Simulation summary

WC-type tantalum nitride / revTPSS / density of states at the Fermi level 0.032 states/eV per atom
hessite (silver telluride) / mBJ (remark: doubtful: so small a gap may close between the k-points) / calculated band gap 0.1 eV; vs measured: band gap 0.06 eV
InAlPAs in #156, -2.4% (0001) biaxial strain, out-of-plane dimension fixed / DFT (PBE) / mean distance to the nearest neighbour 2.461 Å / shortest distance from P to its first shell of neighbours 2.419 Å / longest distance from P to its first shell of neighbours 2.555 Å
NiAs-type manganese selenide, (0001) in-plane biaxial strain of +3% / SevenNet-l3i5 (machine-learned potential) (remark: without LO-TO splitting) / highest zone-center phonon frequency 203 cm-1
BeGeCTe in #24 / PET-OMAD-S (machine-learned potential) / volume 17 Å³/atom
zinc aluminate (ZnAl$_{2}$O$_{4}$) in #227, fixed CdAl$_{2}$O$_{4}$ cell / MACE-MPA-0 (machine-learned potential) (remark: without LO-TO splitting) / highest zone-center phonon frequency 640 cm-1; vs measured: unstrained ZnAl2O4 (Fd-3m): highest zone-centre phonon 758 cm⁻¹ (single crystal, Raman)
Ti$_{3}$Hg in #221 / WC (remark: doubtful) / mean Fermi velocity 2.394 10⁵ m/s
Ni$_{2}$GeSi in #25 / DFT (PBEsol) / volume 12 Å³/atom
MnFeNi$_{6}$ in #123, (110) in-plane biaxial strain of +1.2% / DFT (PBEsol) / density of states within about 0.2 eV of the Fermi level 0.752 states/eV per atom / spin polarisation near the Fermi level -40.14 % / largest spin moment on one atom 3.404 μB
MnFeTi4O8 in F-43m, +1% biaxial strain in the (001) plane / DFT (PBE) / density of states within about 0.4 eV of the Fermi level 0.596 states/eV per atom / spin polarisation near the Fermi level -53.82 % / largest spin moment on one atom 4.242 μB
In$_{6}$As$_{5}$Sb in #6 / DFT (r2SCAN) / volume 30 Å³/atom
TiSnS$_{4}$ in #82 / PET-OMAD-S (machine-learned potential) / volume 26 Å³/atom